First-principles data

Ti3Sn [No. 63] / vdW-DF2 / volume: 19.1 Å³/atom
ScCuSi [No. 189] / r²SCAN / volume: 15.4 Å³/atom
cesium tin iodide (CsSnI3) [No. 140] / PBEsol0 / volume: 45.4 Å³/atom [expt.: CsSnI3 (Pnma): volume = 43.59 Å³/atom (300 K, diffraction)]
BiAs3S6 [No. 26] / r2SCAN+D3(BJ) / volume: 22.9 Å³/atom
KNbO3 [Amm2] / optB88-vdW / volume: 13.3 Å³/atom [expt.: volume = 12.94 Å³/atom (diffraction)]
L21 ZrCu2In, 8 GPa / PET-OMAD-S (machine-learned potential) / volume: 15.0 Å³/atom [expt.: ZrCu2In (Fm-3m) at ambient pressure: volume = 16.15 Å³/atom (diffraction)]
ordered Mg0.2Cd0.8S0.4Se0.6 [No. 44] / r²SCAN / volume: 26.9 Å³/atom
Y2Si3N6 [C2/m] / PET-OMat-S (machine-learned potential) / volume: 12.7 Å³/atom
cubic potassium tantalate / r²SCAN / volume: 12.8 Å³/atom [expt.: volume = 12.69 Å³/atom (298 K, diffraction)]
CdInPS [No. 160] / vdW-DF2 / volume: 28.3 Å³/atom
lanthanum niobate (LaNbO4) [No. 36] / r²SCAN / volume: 13.7 Å³/atom [expt.: LaNbO4 (C2/c): volume = 13.95 Å³/atom (diffraction)]
Ta2WTi [No. 225] / PBEsol / volume: 16.7 Å³/atom
Cu3N [Pm-3m], -1.5% uniaxial strain along [111] / r²SCAN / volume: 13.6 Å³/atom [expt.: unstrained Cu3N (Pm-3m): volume = 13.87 Å³/atom (diffraction)]
Sc2BiSbO8 [No. 71] / PBEsol / volume: 12.3 Å³/atom
Li3Zn [I4/mmm] / LDA / volume: 14.8 Å³/atom
BeHg4Se5 [I-4] / PET-OMAD-S+D3(BJ) (machine-learned potential) / volume: 24.9 Å³/atom
Ti2RhPtZn2 [No. 187] / PET-OMat-S (machine-learned potential) / volume: 14.9 Å³/atom
ZrAgCu4 [F-43m] / PBEsol / volume: 13.6 Å³/atom
CdBiO2Cl [No. 11] / SevenNet-0+D3(BJ) (machine-learned potential) / volume: 19.1 Å³/atom [expt.: volume = 18.65 Å³/atom (293 K, diffraction)]
Ti2NbSi2 [P4/mbm], +3% uniaxial strain along [110] / r2SCAN+SOC / volume: 15.5 Å³/atom
Ag2HgSiTe4 [No. 31] / MACE-MPA-0 (machine-learned potential) / volume: 32.8 Å³/atom
Li2SiS3 [Cc] / HSEsol+SOC / volume: 19.0 Å³/atom
Sc4RhPd3 [P4/mmm] / r2SCAN+SOC / volume: 17.5 Å³/atom
lead hafnate (PbHfO3) [No. 160], 10 GPa / optB88-vdW / volume: 13.7 Å³/atom [expt.: PbHfO3 (Pbam) at ambient pressure: volume = 14.10 Å³/atom (100 K, diffraction)]
Rb2AuCuSe2 [No. 12], under uniaxial strain of +1% in the [001] direction / r²SCAN / volume: 34.5 Å³/atom
Ra3Sr3Te2O4 [No. 2] / PBEsol / volume: 29.8 Å³/atom
OsGa3 [P42/mnm], +1.2% biaxial strain in the (001) plane / PBEsol / volume: 17.8 Å³/atom
PtNi5 [No. 187], +1.5% (0001) biaxial strain / LDA / volume: 11.4 Å³/atom
CuAl2-type AgIn2, 0.5 GPa / HSE06 / volume: 22.5 Å³/atom [expt.: AgIn2 (I4/mcm) at ambient pressure: volume = 22.17 Å³/atom (diffraction)]
In4Al2N5As [No. 156] / r2SCAN+SOC / volume: 15.7 Å³/atom
Ag3SbS2TeSe [P1] / HSE06 / volume: 27.4 Å³/atom
RbO4Cl [I-42m] / LDA / volume: 17.4 Å³/atom [expt.: RbO4Cl (Pnma): volume = 16.82 Å³/atom (diffraction)]